First-principles data

compound; space group; expt.; functional; result
trigonal Ti2CaN3; P-3m1; -; r²SCAN with the coupling to phonons; Sommerfeld constant γ from r2SCAN 7.05 mJ/(mol K²)
trigonal CuAc2; P-3m1; -; PBE; net magnetization 0.00 μB/atom
rhombohedral Zr2MgCaN4; R-3m; -; r2SCAN; "density ρ 5.09 g cm⁻³; decomposition energy ΔEd (compound minus competing phases) 13 meV atom⁻¹; cohesive energy (E_coh) 5.97 eV per atom"
hexagonal IrB; P6_3/mmc; -; r2SCAN; net magnetization 0.00 μB/atom
orthorhombic HBO2; P2_12_12_1; HBO2 (P21/c): volume 8.87 Å³/atom (diffraction); r2SCAN; average volume per atom 7.0 A^3/atom
rhombohedral AcBrF2; R-3m; -; HSE06; computed Eg 6.60 eV
tetragonal Ta3Se2; I4/mmm; -; vdW-DF3-opt2; net magnetization 0.00 μB/atom
InBr3; C2/m; -; r²SCAN+rVV10 with independent particles and HSE06's gap, at 589 nm; "birefringence at 589 nm (if below the direct band gap) 0.028; refractive index n at 589 nm (below the direct band gap) 2.06"
monoclinic Hg2Li2GePo5; C2; -; HSE06; "computed lowest direct bandgap 0.53 eV; density ρ 7.27 g cm⁻³"
cubic ScKrF3; Pm-3m; -; rev-vdW-DF2; net magnetization 0.00 μB/atom
tetragonal IrCeN; P4_2/mmc; -; r2SCAN; "density ρ 11.10 g cm⁻³; cohesive energy (E_coh) 6.26 eV per atom; electronic density of states at the Fermi level N(EF) 1.035 per eV per atom"
orthorhombic ScPrO3; -; -; r2SCAN; "high-frequency relative permittivity 4.56; frequency of the lowest-lying optical mode 93 cm^-1; highest phonon frequency at Γ with the non-analytical term correction 670 cm^-1; maximum principal refractive index n_max 2.16; largest principal Born effective charge of Sc 4.14 e"
orthorhombic TaHg4Cl6; Cmcm; -; r²SCAN+rVV10; computed Eg 0.00 eV
cubic Ca3SbP; Pm-3m; -; r²SCAN+rVV10; computed Eg 1.00 eV
hexagonal Sn5Nb3Cs; P6/mmm; -; r2SCAN; "density ρ 5.98 g cm⁻³; decomposition energy ΔEd (compound minus competing phases) 124 meV atom⁻¹; cohesive energy (E_coh) 4.13 eV per atom; electronic density of states at the Fermi level N(EF) 0.59 per eV per atom"
monoclinic BiLaO2Te; C2/m; -; r²SCAN+rVV10; formation energy from the elements -2.18 eV per atom
Li2PdCu2; R-3m; -; PBEsol; average volume per atom 12.7 A^3/atom
kesterite SnZnCu2Se4; -; -; scattering in proportion to the density of states in r²SCAN with spin-orbit coupling; "Seebeck coefficient S at 600 K and zero doping for a scattering rate proportional to the density of states -26 uV/K; Seebeck coefficient at 600 K and an electron concentration of 10²⁰ cm⁻³ with a scattering rate proportional to the density of states 55 uV/K; Seebeck coefficient at 600 K and a hole concentration of 10²⁰ cm⁻³ (scattering rate proportional to the DOS) -163 uV/K"
tetragonal BeNbB; I4_1md; -; r2SCAN; average volume per atom 10.1 A^3/atom
cubic Y3SbTe3; Pm-3m; -; r²SCAN+rVV10; average volume per atom 32.8 A^3/atom
YTiO3Cl; C2/m; -; r2SCAN; formation energy from the elements -3.41 eV per atom
orthorhombic Zn3Pt4PdMg2; Pmm2; -; r2SCAN; "density ρ 12.91 g cm⁻³; decomposition energy ΔEd (compound minus competing phases) -1 meV atom⁻¹; cohesive energy (E_coh) 4.21 eV per atom; electronic density of states at the Fermi level N(EF) 0.18 per eV per atom"
tetragonal BiBaPo3; P4/nmm; -; r²SCAN+rVV10; "density ρ 8.41 g cm⁻³; decomposition energy ΔEd (compound minus competing phases) 23 meV atom⁻¹; cohesive energy (E_coh) 3.22 eV per atom; electronic density of states at the Fermi level N(EF) 0.30 per eV per atom"
rhombohedral Zr2B2C; R-3m; -; PBE; average volume per atom 11.4 A^3/atom
monoclinic NaICl4; C2/m; -; r²SCAN, of the electrons alone, at long wavelengths; "refractive index 1.834; Δn 0.252"
orthorhombic AlGeP; Imm2; -; HSE06; formation energy from the elements -0.37 eV per atom
orthorhombic LiAlC2N4; Pbcn; -; r²SCAN+D4; formation energy from the elements -0.69 eV per atom
BiSbF6; Pm; -; an optimally tuned hybrid with spin-orbit coupling; computed Eg 6.15 eV
orthorhombic PtKRbTe2; Imm2; -; HSE06; computed lowest direct bandgap 2.24 eV
trigonal PbB2O3F2; P3; -; r2SCAN; formation energy from the elements -2.54 eV per atom
tetragonal SnCdTl2Se4; I-42m; band gap 1.39 eV (optical); HSE06; computed Eg 1.11 eV
rhombohedral PdTe4Se3; R-3m; -; r²SCAN+rVV10; formation energy from the elements -0.05 eV per atom